Formula, Symmetry, Case, Method, Remark, Result, measured
ReW3S7Te, "P3m1, #156", -, rVV10, -, volume 19.3 Å³/atom, -
NiLa2O4, "Fmmm, #69", -2.4% biaxial strain in the (110) plane, PBEsol, -, max. atomic spin moment m_s 1.162 μ_B; E_strain 11.73 meV atom⁻¹; mean in-plane stress σ_∥ (positive = tensile) -6.026 GPa, "unstrained NiLa2O4 (P42/ncm): ordered moment = 1.7 μB (for Ni, roughly)"
AlN, "Fm-3m, #225", "+2% biaxial strain in the (111) plane, other dimensions held", PBEsol, without LO-TO splitting, highest optical phonon frequency at Γ 420 cm-1, "AlN (F-43m): highest zone-centre phonon = 646 cm⁻¹ (film, infrared spectroscopic ellipsometry)"
Nb3TaAsP3, "Pmm2, #25", -1.5% uniaxial strain along [100], AM05, -, computed bandgap energy 0.00 eV, -
KNaAl2Te4, I422, -1.5% uniaxial strain along [001], r²SCAN, without LO-TO splitting, highest optical phonon frequency at Γ 348 cm-1, -
GaIn2P3, "Imm2, #44", on the lattice of In2GaAs3, LDA, -, G_VRH 36.28 GPa; Hill-averaged Young's modulus 85.50 GPa; ν_H 0.178; aggregate compressional wave velocity V_P 4.674 km/s; transverse sound velocity v_t of the polycrystalline aggregate 2.924 km/s, -
α-LiBO2, -, -, GLLB-SC, -, CBM effective mass 0.66 m₀, -
KMgHBr2, Pmmm, -, LDA, -, computed bandgap energy 3.92 eV, -
CoLi2Cl4, "Cmmm, #65", +1.6% uniaxial strain along [100], PBE0, -, magnetic moment per atom 0.43 μB per atom, "unstrained CoLi2Cl4 (Cmmm): saturation moment per atom = 0.34 μB (powder, in a saturating field, 2.5 K, SQUID magnetisation at 70 kOe)"
TaW4, C2/m, -, PET-OMat-S (machine-learned potential), -, wavenumber of the lowest-lying optical phonon at the Brillouin zone centre (negative if imaginary) 129.1 cm-1, -
InSe, -, sheet, PBE, -, average in-plane Young's modulus Y_2D 46.98 N/m, -
stishovite (SiO2), "P4_2/mnm, #136", -, LDA, -, computed direct band gap 4.854 eV, "optical gap = 8.75 eV (single crystal, 290 K, optical absorption threshold)"
Pd2Pt2Co3, "I4/mmm, #139", -, PET-OMat-S (machine-learned potential), -, wavenumber of the lowest-lying optical phonon at the Brillouin zone centre (negative if imaginary) 56.89 cm-1, -
HfO2, P42/nmc, -, PBE, doubtful: it includes the strain energy of another functional's geometry, ΔH_f -3.40 eV atom⁻¹, HfO2 (phase not stated): formation enthalpy = -3.78 eV/atom
orthorhombic MgGeN2, "Pna2_1, #33", -, PBEsol, -, CBM effective mass 0.24 m₀, -
Pb3Si2C, I-4m2, -, r²SCAN, -, volume 26.0 Å³/atom, -
TiO2, Fd-3m, +3% biaxial strain in the (001) plane, GFN1-xTB (tight binding), -, computed bandgap energy 3.08 eV, "unstrained TiO2 (anatase, I41/amd): band gap = 3.23 eV"
WMoSe2Te2, P-6m2, -1.2% biaxial strain in the (0001) plane, MACE-MPA-0+D3(BJ) (machine-learned potential), -, volume 22.0 Å³/atom, -
Al3WN4, "P-6m2, #187", -, MACE-MPA-0 (machine-learned potential), -, volume 9.1 Å³/atom, -
Hf2SnSiO8, Cmm2, -, PBE, without LO-TO splitting, highest optical phonon frequency at Γ 790 cm-1, -
NaF, "P6_3/mmc, #194", -, PET-MAD-S 1.6 (machine-learned potential), -, total energy with respect to the NaCl-type structure 68.93 meV atom⁻¹, -
TiZrSrBaO6, "Pmm2, #25", +0.75% uniaxial strain along [001], PBE, -, CBM effective mass 0.67 m₀, -
fluorite ZrO2, -, at 2.5 GPa, PBE, -, CBM effective mass 0.81 m₀, -
YBe2N2Cl, "P-6m2, #187", "+1.6% biaxial strain in the (0001) plane, other dimensions held", PBEsol, -, CBM effective mass 1.07 m₀, -